{"formula": "V10SrO15", "sg": "Cmce, No. 64", "case": "+1% uniaxial strain along [010]", "xc": "r2SCAN meta-GGA", "remark": "doubtful", "magnetization M [μB/atom]": 0.2}
{"formula": "Mg5Eu", "sg": "Cmmm, No. 65", "xc": "HSE12s", "remark": "not the ground state", "volume per atom [Å³/atom]": 27, "expt.": "Mg5Eu (P63/mmc): volume 28.07 Å³/atom (diffraction)"}